At the HSE06 level, Fe (R-3m, No. 166) shows a calculated band gap E_g of 0.00 eV. Experimentally, Fe (Im-3m) has a band gap of 0 eV (a metal, no gap).